Simulation summary

According to r²SCAN, SnPtS in P2_13 has a high-frequency dielectric constant ε_∞ (r2SCAN) of 17.99.

According to r²SCAN, Zr2PbCaO6 in Pmc2_1 has a high-frequency dielectric constant ε_∞ (r2SCAN) of 4.98.

At the r²SCAN level, AlScN2 in Pmc2_1 shows a high-frequency dielectric constant ε_∞ (r2SCAN) of 5.37.

At the r²SCAN level, cubic spinel Ga2ZnO4 shows a high-frequency dielectric constant ε_∞ (r2SCAN) of 3.84. Experiment gives Ga2ZnO4 (Fd-3m) an electronic permittivity of 3.78 (single crystal, infrared ellipsometry).